Simulation summary

[DFT-PBEsol] FeCo2Pd2 (C2/m): lattice parameter along the a axis = 8.943 Å, b-axis lattice constant = 2.664 Å, unit-cell edge length c = 6.415 Å, density = 10.32 g/cm^3, mean nearest-neighbour (NN) spacing = 2.480 Å, interaxial angle β in the conventional cell = 125.5 degrees
[DFT (LDA)] Co2NbScSb2 (R3m): lattice parameter along the a axis = 4.170 Å, unit-cell edge length c = 20.39 Å
[DFT-PBEsol] Zn4CdMgO6 (P1), Mn incorporated on the Zn sublattice (site 4 of 4), on 1 of 8 sublattice sites: lattice parameter along the a axis = 3.288 Å, b-axis lattice constant = 5.298 Å, unit-cell edge length c = 8.779 Å, ⟨d⟩ from the doped site to its 4 NNs = 2.029 Å, per-atom volume change ΔV/V0 = 0.717 %
[DFT-r2SCAN] Ti2BiNaO6 (R3), Sb incorporated on the Ti sublattice (3-fold site), on 1 of 8 sublattice sites: lattice parameter along the a axis = 5.489 Å, unit-cell edge length c = 13.65 Å, ⟨d⟩ from the doped site to its 3 NNs = 1.965 Å, per-atom volume change ΔV/V0 = 1.013 %
[DFT-PBEsol] MgSr2B2S6 (C2/m), P incorporated on the S sublattice (3-fold site), on 1 of 18 sublattice sites: lattice parameter along the a axis = 10.96 Å, b-axis lattice constant = 6.324 Å, unit-cell edge length c = 7.398 Å, mean nearest-neighbor distance dNN of the dopant site = 1.827 Å, per-atom volume change ΔV/V0 = 0.955 %
[DFT-PBE] In2CO (P3m1): lattice parameter along the a axis = 3.701 Å, unit-cell edge length c = 5.751 Å
[DFT-PBE] Fe2CaPAs (I4mm): lattice parameter along the a axis = 3.898 Å, unit-cell edge length c = 10.23 Å, density = 5.506 g/cm^3, mean nearest-neighbour (NN) spacing = 2.397 Å, minimum interatomic distance = 2.192 Å
[DFT-PBE] CuAgS (Pnma), Cd incorporated on the Cu sublattice, on 1 of 8 sublattice sites: lattice parameter along the a axis = 8.682 Å, b-axis lattice constant = 4.032 Å, unit-cell edge length c = 6.671 Å, ⟨d⟩ from the doped site to its 3 NNs = 2.592 Å, per-atom volume change ΔV/V0 = 4.599 %
[rev-vdW-DF2] SnZrSSe3 (P3m1), Sb incorporated on the Se sublattice (site 3 of 3), +2.4% equibiaxial strain parallel to (0001), Sb doping level 16.7%: lattice parameter along the a axis = 3.873 Å, unit-cell edge length c = 11.89 Å, ⟨d⟩ from the doped site to its 3 NNs = 3.042 Å, per-atom volume change ΔV/V0 = -0.789 %
[DFT-r2SCAN] TiCrN2 (P4/mmm), Ni substituting for Cr, 1 in 8: lattice parameter along the a axis = 2.979 Å, unit-cell edge length c = 4.181 Å, ⟨d⟩ from the doped site to its 6 NNs = 2.132 Å, per-atom volume change ΔV/V0 = 0.028 %
[DFT-PBE] BiRb3 (P63/mmc): lattice parameter along the a axis = 6.537 Å, unit-cell edge length c = 11.58 Å, density = 3.605 g/cm^3, mean nearest-neighbour (NN) spacing = 3.801 Å, minimum interatomic distance = 3.774 Å; vs experiment: a = 6.42, c = 11.46 Å (Na3As type, phase stable below 503 K); BiRb3 (cubic): density = 4.27 g/cm³ (X-ray density)
[DFT-PBEsol] MgZnO2 (P3m1), Fe substituting for Zn (site 2 of 3), 16.7% Fe (remark: doubtful): lattice parameter along the a axis = 3.209 Å, unit-cell edge length c = 15.73 Å, ⟨d⟩ from the doped site to its 4 NNs = 1.909 Å, per-atom volume change ΔV/V0 = -1.372 %
[DFT-PBE] ordered Si0.5Ge0.5 (Pnma), N incorporated on the Ge sublattice, on 1 of 16 sublattice sites: lattice parameter along the a axis = 6.429 Å, b-axis lattice constant = 3.905 Å, unit-cell edge length c = 6.750 Å, ⟨d⟩ from the doped site to its 4 NNs = 2.075 Å, per-atom volume change ΔV/V0 = -3.900 %
[DFT-PBE] ordered InP0.25As0.75 (Cmm2), Sn incorporated on the As sublattice (site 2 of 3), with 16.7% tin: lattice parameter along the a axis = 8.687 Å, b-axis lattice constant = 17.59 Å, unit-cell edge length c = 6.212 Å, ⟨d⟩ from the doped site to its 4 NNs = 2.811 Å, per-atom volume change ΔV/V0 = 3.006 %
[r2SCAN+D3(BJ)] paraelectric SbSI (Pnma), Ge incorporated on the Sb sublattice, on 1 of 8 sublattice sites: lattice parameter along the a axis = 8.670 Å, b-axis lattice constant = 4.046 Å, unit-cell edge length c = 10.27 Å, ⟨d⟩ from the doped site to its 3 NNs = 2.369 Å, per-atom volume change ΔV/V0 = -0.332 %
[DFT-PBEsol] wurtzite SnC: lattice parameter along the a axis = 3.554 Å, unit-cell edge length c = 5.818 Å, density = 6.823 g/cm^3, mean nearest-neighbour (NN) spacing = 2.176 Å, mean bond length at the Sn site for 4-fold coordination = 2.178 Å
[DFT-PBEsol] VTaN2 (Imm2): lattice parameter along the a axis = 2.849 Å, b-axis lattice constant = 5.506 Å, unit-cell edge length c = 4.897 Å, density = 11.24 g/cm^3, mean nearest-neighbour (NN) spacing = 2.122 Å, minimum interatomic distance = 2.122 Å
[DFT-PBEsol] In2PSb (R-3m): lattice parameter along the a axis = 3.935 Å, unit-cell edge length c = 21.26 Å, density = 6.683 g/cm^3, mean nearest-neighbour (NN) spacing = 2.808 Å, minimum interatomic distance = 2.727 Å
[DFT-PBEsol] ordered In0.25Ga0.75P (R3m), Cd incorporated on the Ga sublattice (site 3 of 3), +3% equibiaxial strain in (0001) ∥ cubic {111}, replacing 1 in every 12: lattice parameter along the a axis = 4.036 Å, unit-cell edge length c = 38.15 Å, ⟨d⟩ from the doped site to its 4 NNs = 2.524 Å, per-atom volume change ΔV/V0 = 0.388 %
[DFT-PBE] ordered Hf0.5Ti0.5Si (Pmc21): lattice parameter along the a axis = 3.720 Å, b-axis lattice constant = 5.145 Å, unit-cell edge length c = 6.752 Å
[rev-vdW-DF2] WNbS2Se2 (P3m1): lattice parameter along the a axis = 3.309 Å, unit-cell edge length c = 12.57 Å
[DFT-r2SCAN] LaB6 (Pm-3m), Nd substituting for La, 1 in 4: lattice parameter along the a axis = 4.147 Å, ⟨d⟩ from the doped site to its 24 NNs = 3.048 Å, per-atom volume change ΔV/V0 = -0.419 %
[DFT-PBE] AlRu (R-3m): lattice parameter along the a axis = 4.248 Å, unit-cell edge length c = 5.199 Å, density = 7.849 g/cm^3, mean nearest-neighbour (NN) spacing = 2.600 Å, mean bond length at the Ru site for 8-fold coordination = 2.601 Å; vs experiment: AlRu (CsCl type (B2), Pm-3m): density = 7.87 g/cm³ (theoretical density)
[DFT-PBE] CaCl2-type TiO2, H incorporated on the O sublattice, -1.5% equibiaxial strain parallel to (100), H doping level 6.25%: lattice parameter along the a axis = 4.574 Å, b-axis lattice constant = 4.752 Å, unit-cell edge length c = 2.919 Å, ⟨d⟩ from the doped site to its 3 NNs = 2.116 Å, per-atom volume change ΔV/V0 = 0.484 %
[DFT-PBEsol] TiWCS (P-6m2): lattice parameter along the a axis = 3.164 Å, unit-cell edge length c = 11.36 Å
[DFT (LDA)] sphalerite (ZnS): lattice parameter along the a axis = 5.304 Å, density = 4.338 g/cm^3, mean nearest-neighbour (NN) spacing = 2.297 Å, mean bond length at the S site for 4-fold coordination = 2.297 Å; vs experiment: a = 5.41 Å (quoted from Landolt-Börnstein), density = 4.1 g/cm³ (zinc blende, average for mineral)
[DFT-PBE] Ta3HfC4 (R-3m), B incorporated on the C sublattice (next to 2 Hf and 4 Ta), +3% biaxial strain in the (111) plane, 1/16 doping: lattice parameter along the a axis = 6.574 Å, unit-cell edge length c = 7.687 Å, ⟨d⟩ from the doped site to its 6 NNs = 2.300 Å, per-atom volume change ΔV/V0 = 0.349 %
[DFT-PBE] AlSc2N3 (P4/nmm), Sn incorporated on the Al sublattice, on 1 of 8 sublattice sites: lattice parameter along the a axis = 3.144 Å, unit-cell edge length c = 13.04 Å, ⟨d⟩ from the doped site to its 6 NNs = 2.218 Å, per-atom volume change ΔV/V0 = 1.164 %
[DFT-PBE] BiRbO2 (C2/c): lattice parameter along the a axis = 8.208 Å, b-axis lattice constant = 8.871 Å, unit-cell edge length c = 6.094 Å, density = 5.914 g/cm^3, mean nearest-neighbour (NN) spacing = 2.297 Å, interaxial angle β in the conventional cell = 124.3 degrees; vs experiment: a = 8.062, b = 8.389, c = 5.981 Å (single crystal, single-crystal diffraction, on the paper's own axes)
[DFT-r2SCAN] ordered InP0.2As0.8 (Cm), Si incorporated on the As sublattice (site 1 of 4), on 1 of 12 sublattice sites: lattice parameter along the a axis = 7.430 Å, b-axis lattice constant = 4.290 Å, unit-cell edge length c = 17.67 Å, ⟨d⟩ from the doped site to its 4 NNs = 2.568 Å, per-atom volume change ΔV/V0 = -0.175 %
[PBE+D3(BJ)] Bi2Sb2Se3Te3 (Cm): lattice parameter along the a axis = 19.62 Å, b-axis lattice constant = 4.211 Å, unit-cell edge length c = 7.290 Å, density = 7.119 g/cm^3, mean nearest-neighbour (NN) spacing = 2.923 Å, interaxial angle β in the conventional cell = 97.14 degrees
[DFT-PBE] SnSi6Ge7 (Cm): lattice parameter along the a axis = 6.959 Å, b-axis lattice constant = 4.018 Å, unit-cell edge length c = 23.12 Å